PdCl₂ (palladium(II) chloride) in C2/m by r2SCAN+rVV10 -> net magnetic moment μ 0.00 μ_B/atom
hexagonal CsNiF3 in P63/mmc, compare: structure by PBE against the same structure -> PBE energy relative to the lower-energy structure reported in the trial -9 meV atom⁻¹
ErCl₃ (erbium chloride) in Cmcm by HSE06 (remark: 4f levels left out) -> theoretical lowest direct bandgap 4.96 eV
CrO₆V₅ in R-3m by r2SCAN+U -> heat of formation -2.04 eV atom⁻¹
M'-yttrium tantalate by HSE06 -> net magnetic moment μ 0.00 μ_B/atom
SrIr3Si2 in P6/mmm by r2SCAN -> heat of formation -0.82 eV atom⁻¹
Ag₂BaS₄Sn in I222 by HSE06 -> theoretical bandgap energy 1.22 eV; vs experimental value: band gap = 1.88 eV (orthorhombic, single crystal)
PtSiU in Cmcm by r2SCAN (remark: the crystal is unstable) -> energy release (−ΔE) for reaction with water ice 2.91 eV per molecule
Au₂P₂Rb₂Se₆ in C2/m by r2SCAN+rVV10 -> volume 27.7 Å3/atom
Li3RuO4 in P2/c by a test of r2SCAN's magnetic order (no splitting calculated) -> average altermagnetic spin splitting (HSE06) 0.000 eV
TiP-type zirconium monoarsenide by HSE06 -> theoretical bandgap energy 0.00 eV; vs experimental value: band gap = 0 eV (metallic, no gap)
ZrCl in R-3m by r2SCAN+D4 -> net magnetic moment μ 0.00 μ_B/atom